Computed values

| Compound | Symmetry | Case | Method | Remark | Cell volume per atom [A^3/atom] | lab value |
|---|---|---|---|---|---|---|
| In3Ga2N5 | R3m | - | DFT (PBEsol) | - | 13.8 | - |
| As<sub>2</sub>O<sub>2</sub>Se | #139 | - | MS2 | - | 14.0 | - |
| In3AlP2N2 | Pmm2 | - | r2SCAN meta-GGA | - | 18.7 | - |
| cubic Mg<sub>2</sub>Si | - | (111) in-plane biaxial strain of +2% | AM05 | - | 21.8 | unstrained Mg2Si (Fm-3m): volume = 21.34 Å³/atom (diffraction) |
| GaAgSrCa | #216 | - | DFT-LDA | - | 24.9 | - |
| Sn<sub>2</sub>HfS<sub>5</sub>Se | #8 | uniaxial strain ∥ [001]: -1.5% | r2SCAN+D3(BJ) | - | 23.4 | - |
| Au<sub>2</sub>Be | #139 | - | DFT (PBEsol) | - | 14.0 | - |
| Pt2IBr3 | P1 | -2% biaxial strain in the (001) plane | PET-MAD-S 1.6 (machine-learned potential) | - | 29.8 | - |
| Mg5CdTe3Se3 | Pmm2 | - | DFT (PBEsol) | - | 23.3 | - |
| AlGaNiCu | #99 | - | r2SCAN meta-GGA | - | 12.4 | - |
| AlSc<sub>3</sub>Si<sub>2</sub> | #71 | - | optPBE-vdW | - | 19.0 | - |
| chalcopyrite Ga2PAs | I-42d | - | r2SCAN meta-GGA | - | 21.5 | - |
| Au<sub>2</sub>Ca<sub>3</sub>SrSb<sub>2</sub> | #115 | - | HSE06 hybrid DFT | - | 27.6 | - |
| Pd<sub>4</sub>NiCoFe<sub>2</sub>P<sub>4</sub> | #121 | - | optB88-vdW | - | 12.9 | - |
| Ge<sub>5</sub>SSe<sub>3</sub>Te | #160 | 1.5 GPa | MACE-MPA-0 (machine-learned potential) | doubtful: this method may have relaxed the cell to another structure than the given one | 22.4 | - |
| ZnRh<sub>2</sub>Ru | #65 | - | r2SCAN meta-GGA | - | 13.6 | - |
| La3Au2Zn | P4/mmm | - | r2SCAN+SOC | - | 26.6 | - |
| Al<sub>8</sub>PAs<sub>5</sub>Sb<sub>2</sub> | #160 | - | r2SCAN meta-GGA | - | 24.1 | - |
| PtSnO<sub>4</sub> | #65 | - | MACE-MPA-0 (machine-learned potential) | - | 12.0 | - |
| InAlY<sub>2</sub>O<sub>6</sub> | #8 | - | r2SCAN meta-GGA | - | 12.8 | - |
| NbLuO<sub>4</sub> | #216 | - | r2SCAN+D3(BJ) | - | 30.7 | - |
| Pd<sub>3</sub>GeSi<sub>2</sub> | #123 | - | PET-MAD-S 1.6 (machine-learned potential) | - | 14.9 | - |
| YIr | P63/mmc | - | PBEsol+U | - | 22.3 | YIr (Pm-3m): volume = 19.65 Å³/atom (diffraction) |
| Al<sub>2</sub>In<sub>3</sub>N<sub>4</sub>Sb | #44 | - | r2SCAN meta-GGA | - | 17.7 | - |